tetragonal Fe2InSi (P4/mmm) (ferromagnetic (110) planes stacked antiferromagnetically) was studied in r2SCAN, where its theoretical band gap equals 0.0 eV.

Within HSE06+D3, orthorhombic Tilden's reagent (Pnma) (at 4 GPa) is found to have a theoretical band gap of 2.7 eV.

Within SCAN+rVV10, monoclinic Ag2Cd2InGa (Pm) ((001)-plane biaxial strain: +1.2%) is found to have a theoretical band gap of 0.0 eV.

Within OFR2, IrSn4 (Ccce) (+2% uniaxial strain along [001], other dimensions held) is found to have a theoretical band gap of 0.0 eV. In experiments on unstrained IrSn4 (I41/acd), the band gap is 0 eV (a metal, no gap).

trigonal Nb2Re2STe7 (P3m1) was studied in rVV10, where its theoretical band gap equals 0.0 eV.

Within PBEsol, rhombohedral ordered YP0.8Sb0.2 (R-3m) ((10-10)-plane biaxial strain: -3%) is found to have a theoretical band gap of 0.0 eV.

Within HSE06, tetragonal K2MnCl4Br2 (I4/mmm) (+1.2% strain applied along the [001] axis) is found to have a theoretical band gap of 1.3 eV.

trigonal Zr2Nb3CrN6 (P3m1) (ferromagnetic (0001) planes stacked antiferromagnetically) was studied in HSE03, where its theoretical band gap equals 0.0 eV.

Within AM05, Cr4Mo3 (C2/m) is found to have a theoretical band gap of 0.0 eV.

Within HSE06, monoclinic In2BiSb (P21/m) ((100)-plane biaxial strain: +1.5%, cell clamped out of plane) is found to have a theoretical band gap of 0.0 eV.

tetragonal CoCuAl2 (I4/mmm) was studied in LDA, where its theoretical band gap equals 0.0 eV.

Within HSE06, orthorhombic SnSi2 (Pmna) is found to have a theoretical band gap of 0.0 eV.